TiCrIrZn (F-43m), spins parallel; r²SCAN; volume 14 Å³ per atom
Cs2Zn2AsP (P-6m2); GGA-PBEsol; volume 29 Å³ per atom
Sn6S2PoTe3 (C2/m), +2.25% uniaxial strain along [010]; PET-MAD-S 1.6 (machine-learned potential); volume 31 Å³ per atom
Rh5CoAl6 (#65); GGA-PBEsol; volume 13 Å³ per atom
KC2N2I (#12), +2% uniaxial strain parallel to [010]; GGA-PBEsol; volume 25 Å³ per atom
Sr2CuMnO3Se (#129); SOGGA; volume 15 Å³ per atom
Au2CdSiSe4 (#121); WC; volume 25 Å³ per atom
wurtzite MnTe (P63mc), -2% biaxial strain in the (10-10) plane; GGA-PBEsol (remark: not the ground state); volume 30 Å³ per atom; vs lab value: unstrained MnTe (P63/mmc): volume = 24.89 Å³/atom (diffraction)
Ag2MgGeSe3Te (Cm); PET-OMat-S (machine-learned potential); volume 28 Å³ per atom
CuBi3O6 (#10); MACE-MPA-0 (machine-learned potential); volume 15 Å³ per atom
InB3N4 (#160); r²SCAN; volume 8 Å³ per atom
ordered Ga0.2In0.6Al0.2N (#160); PET-OMAD-S (machine-learned potential); volume 14 Å³ per atom
Mg4PdZn2 (#166); BEEF-vdW; volume 19 Å³ per atom
CaAl2S4 (#97); MS2; volume 22 Å³ per atom
MgPb3Sn2Te6 (#156); r²SCAN; volume 33 Å³ per atom
Ti6CrWFe4 (#139); GGA-PBEsol; volume 13 Å³ per atom
CoRu3Cu4 (#99); MACE-MPA-0 (machine-learned potential); volume 13 Å³ per atom
Mo2GaC MAX phase, -1.6% uniaxial strain parallel to [0001]; MS0; volume 13 Å³ per atom
LiAlHf2O6 (#25); SevenNet-l3i5 (machine-learned potential); volume 13 Å³ per atom
LaFAt2 (#160); rev-vdW-DF2; volume 33 Å³ per atom
ordered PdSi2.5Ge0.5P2 (#1), -4.5% uniaxial strain parallel to [010]; CHGNet 0.3.0 (machine-learned potential); volume 18 Å³ per atom
Cu2SnS2Te (#44); WC; volume 22 Å³ per atom
La4GeAsSe2 (#65); SevenNet-0 (machine-learned potential); volume 29 Å³ per atom
CH3Cl3Sn (#62); PET-MAD-S 1.6+D3(BJ) (machine-learned potential); volume 19 Å³ per atom; vs lab value: volume = 20.38 Å³/atom (293 K, diffraction)
Au7Ge (#225); rSCAN; volume 18 Å³ per atom
Cr2MoVN4 (P-6m2), -0.75% biaxial strain in the (0001) plane; r2SCAN+rVV10; volume 9 Å³ per atom
Sn2C3 (#160), at p = 2 GPa; r²SCAN; volume 14 Å³ per atom
HMnOI (#26); r²SCAN; volume 17 Å³ per atom
NbW3S3Se5 (#156), at p = 2 GPa; GFN1-xTB (tight binding); volume 17 Å³ per atom
Cu2AuGaSe4 (#121), biaxial ε∥ = -1%, (100) plane; PET-OMat-S (machine-learned potential); volume 23 Å³ per atom
Sc2NiB4 (Ibam); SevenNet-l3i5 (machine-learned potential); volume 12 Å³ per atom
Ti2Ir (#227), biaxial ε∥ = +2.4%, (111) plane; r²SCAN; volume 17 Å³ per atom